diaspore (aluminum oxyhydroxide) (space group Pnma) by RPBE -> elastic constant C33 206 GPa, elastic constant C44 86.1 GPa, elastic constant C66 110 GPa
chalcopyrite CuGaS2 (space group I-42d) by vdW-DF3-opt2 -> elastic constant C33 111 GPa, elastic constant C44 49.1 GPa, elastic constant C66 49.3 GPa
zinc oxide (ZnO) by HSE06 hybrid DFT -> elastic constant C33 220 GPa, elastic constant C44 42.8 GPa, elastic constant C66 45.7 GPa; vs experimental value: C33 = 211 GPa, C44 = 42.5 GPa (at room temperature, on a single crystal), C66 = 44.3 GPa (hexagonal, class 6mm)
B2 CoTi by vdW-DF-cx -> elastic constant C33 250 GPa, elastic constant C44 65.6 GPa, elastic constant C66 65.6 GPa; vs experimental value: C44 = 68 GPa (rectangular parallelepiped resonance)
potassium chloride (KCl) by rVV10 -> elastic constant C33 52.5 GPa, elastic constant C44 6.1 GPa, elastic constant C66 6.1 GPa; vs experimental value: C44 = 6.27 GPa (sylvite, single crystal, 298 K)
siderite (iron carbonate) by PBE0 -> elastic constant C33 141 GPa, elastic constant C44 36.4 GPa, elastic constant C66 50.3 GPa; vs experimental value: C33 = 125 GPa (by Brillouin spectroscopy), C44 = 41 GPa (by Brillouin spectroscopy), C66 = 59 GPa (give or take 3, by Brillouin spectroscopy)
Ti2AlC MAX phase (space group P63/mmc) by r2SCAN+D3 -> elastic constant C33 305 GPa, elastic constant C44 125 GPa, elastic constant C66 133 GPa
rock-salt europium sulfide by vdW-DF2 -> elastic constant C33 118 GPa, elastic constant C44 27.0 GPa, elastic constant C66 27.0 GPa; vs experimental value: C44 = 27.3 GPa (NaCl type, single crystal)